First-principles data

At the HSE06 hybrid DFT level, Al₄CuNi₂ [Amm2] shows a density of states within about 0.2 eV of the Fermi level of 0.251 states/eV per atom.

According to HSE06 hybrid DFT, a substitutional selenium impurity at the nitrogen site (Se_N) in Mg₂CaN₂ [P-3m1] (1 out of 12) has a theoretical widest gap near the Fermi level of 2.908 eV and a theoretical gap between filled and empty levels of 0.000 eV. When undoped Mg2CaN2 (trigonal P-3m1) is measured, the band gap is 3.2 eV (powder, 300 K, diffuse reflectance).

At the HSE06 hybrid DFT level, the (11-20) facet of RhMg₂Sr [R3m] (film thickness 4.6 Å) shows a density of states within about 0.2 eV of the Fermi level of 0.422 states/eV per atom.

At the SevenNet-l3i5 (machine-learned potential) level, Ti₂NiFeO₆ [R3] shows a bulk modulus of 168 GPa.